DFT results

Compound & Symmetry & Case & Method & Remark & Result & measured \\
\hline
SnGe3Si2N8 & Pm & +4.5% shear strain between [001] and [010] & DFT (PBEsol) & doubtful & hole effective mass (harmonic mean over directions) 1.811 m₀ & - \\
K$_{6}$BiAs & No. 123 & - & DFT (PBE) & - & volume 38.0 Å3/atom & - \\
Pb$_{2}$ZrTiO$_{6}$ & No. 123 & under 5 GPa & PBE0 & - & calculated direct gap E$_{g}$,dir 4.068 eV & - \\
InScN2 & R3m & - & PET-MAD-S 1.6+D3(BJ) (machine-learned potential) & - & volume 14.9 Å3/atom & - \\
NbRuO$_{4}$ & No. 65 & +1% biaxial (010) strain at constant perpendicular cell length & r2SCAN meta-GGA & - & average nearest-neighbor distance ⟨d$_{NN}$⟩ 2.015 Å; d$_{min}$(O–first shell) 2.003 Å; longest O bond length in the first coordination shell 2.038 Å & - \\
beta-FeSO$_{4}$ & - & +2% [001] uniaxial strain & DFT (PBEsol) & - & maximum atom-resolved spin moment 3.596 Bohr magnetons; strain energy per atom 1.022 meV/atom; σ$_{uniaxial}$ (tensile > 0) 1.636 GPa & unstrained FeSO4 (orthorhombic, Cmcm): ordered moment = 4.1 μB (for Fe, 4.2 K) \\
Ag$_{2}$Se & No. 225 & - & DFT (PBE) & doubtful: it includes the strain energy of another functional's geometry & E$_{f}$ 0.01 eV per atom & Ag2Se (P212121): formation enthalpy = -38 kJ/mol (298 K) \\
cubic perovskite SrVO$_{3}$ & - & under 12 GPa & r2SCAN meta-GGA & doubtful & Poisson's ratio (Voigt–Reuss–Hill average) 0.244; aggregate compressional wave velocity V$_{P}$ 8.467 km/s; shear sound speed (polycrystalline) 4.927 km/s; Debye temperature Θ$_{D}$ from the average sound velocity 736.9 K & - \\
BN & No. 187 & biaxial ε$_{∥}$ = +1.5%, (0001) plane & GFN1-xTB (tight binding) & without LO-TO splitting & highest Γ-point phonon frequency 1168 cm⁻¹ & unstrained BN (hexagonal, AA' stacking, P63/mmc): highest zone-centre phonon = 1367 cm⁻¹ (infrared spectroscopy) \\
NbWC & No. 156 & - & vdW-DF-C09 & - & DOS near E$_{F}$ (about ±0.2 eV) 0.365 states/eV per atom; mean Fermi velocity ⟨v$_{F}$⟩ 6.291 10⁵ m/s & - \\
ScGaS$_{3}$ & No. 156 & under 1.5 GPa & HSEsol & - & calculated direct gap E$_{g}$,dir 2.370 eV & - \\
BaSeTe & No. 9 & - & GLLB-SC & - & CBM effective mass 0.15 m₀ & - \\
AlTaO4 & Cmmm & - & DFT (PBE) & - & hole effective mass (harmonic mean over directions) 1.685 m₀ & - \\
La$_{2}$NiTiS$_{6}$ & No. 225 & - & DFT (PBEsol) & - & volume 19.1 Å3/atom & - \\
CaTiO$_{3}$ & No. 160 & - & DFT (PBE) & - & volume 11.9 Å3/atom & CaTiO3 (Pnma): volume = 11.17 Å³/atom (298 K, diffraction) \\
TiSiC2 & P63mc & -1% biaxial strain in the (0001) plane & DFT (PBE) & - & hole effective mass (harmonic mean over directions) 0.504 m₀; strain energy per atom 2.645 meV/atom; average of the two in-plane principal stresses (tension taken as positive) -3.434 GPa & - \\
AlBNSb & Pmm2 & at 4.5 GPa & PBE+D3(BJ) & doubtful: the cells may differ in a second way, such as a distortion that only some of them made, so their differences needn't come from the stated change & DOS near E$_{F}$ (about ±0.2 eV) 0.278 states/eV per atom & - \\
GeSc$_{2}$Te$_{4}$ & No. 166 & - & rev-vdW-DF2 & - & calculated electronic band gap 0.00 eV & - \\
NbWAl$_{10}$ & No. 149 & - & rSCAN & - & E$_{f}$ -0.22 eV per atom & - \\
cubic HfO2 & Fm-3m & - & optB88-vdW & - & volume 10.7 Å3/atom & volume = 11.15 Å³/atom (diffraction) \\
WMoS$_{4}$ & No. 164 & - & HSEsol & - & calculated electronic band gap 1.31 eV & WMoS4 (alloy, P63/mmc): band gap = 1.4 eV (photoluminescence at ambient conditions) \\
CuPt-ordered GaAlAs2 & R3m & - & PBEsol+D3 & without LO-TO splitting & highest Γ-point phonon frequency 367 cm⁻¹ & - \\
Ti$_{3}$In & No. 194 & in the Ti$_{3}$Al lattice & DFT (PBEsol) & doubtful: differences from other cells or methods may come from unequal k-meshes, smearings or other settings & softest optical mode frequency at q = 0 (negative if unstable) 88.04 cm⁻¹ & - \\
V6O13 & C2/m & -0.5% biaxial strain in the (001) plane & DFT (PBE) & - & magnetic moment 0.21 μB per atom & - \\
CrFeBr6 & - & sheet, -0.8% biaxial strain in its plane & DFT (PBE) & not the ground state & magnetic moment 1.00 μB per atom & - \\
ZrS$_{2}$ & No. 164 & biaxial ε$_{∥}$ = -2.25%, (0001) plane & PBE+D3(BJ) & without LO-TO splitting & highest Γ-point phonon frequency 342 cm⁻¹ & unstrained ZrS2 (1T trigonal, P-3m1): highest zone-centre phonon = 334 cm⁻¹ (300 K, micro-Raman spectroscopy) \\
K4SnP2 & R-3m & - & DFT (PBEsol) & - & softest optical mode frequency at q = 0 (negative if unstable) -144.2 cm⁻¹ & - \\
K$_{2}$AgNbS$_{4}$ & No. 70 & - & revPBE & - & volume 31.0 Å3/atom & volume = 27.62 Å³/atom (diffraction) \\
AuCuPtSn & No. 216 & - & MACE-MPA-0 (machine-learned potential) & - & E$_{f}$ -0.13 eV per atom & - \\
hexagonal close-packed Rh & - & under 3 GPa & r2SCAN meta-GGA & - & calculated electronic band gap 0.00 eV & Rh (Fm-3m) at ambient pressure: band gap = 0 eV (a metal, no gap) \\
Rb$_{8}$SnGeS$_{8}$ & No. 216 & +1% [001] uniaxial strain & MACE-MPA-0 (machine-learned potential) & - & volume 34.1 Å3/atom & - \\
PtNiSi$_{2}$ & No. 31 & biaxial ε$_{∥}$ = -1.6%, (100) plane & MACE-MPA-0 (machine-learned potential) & - & strain energy per atom 4.014 meV/atom; average of the two in-plane principal stresses (tension taken as positive) -2.922 GPa & - \\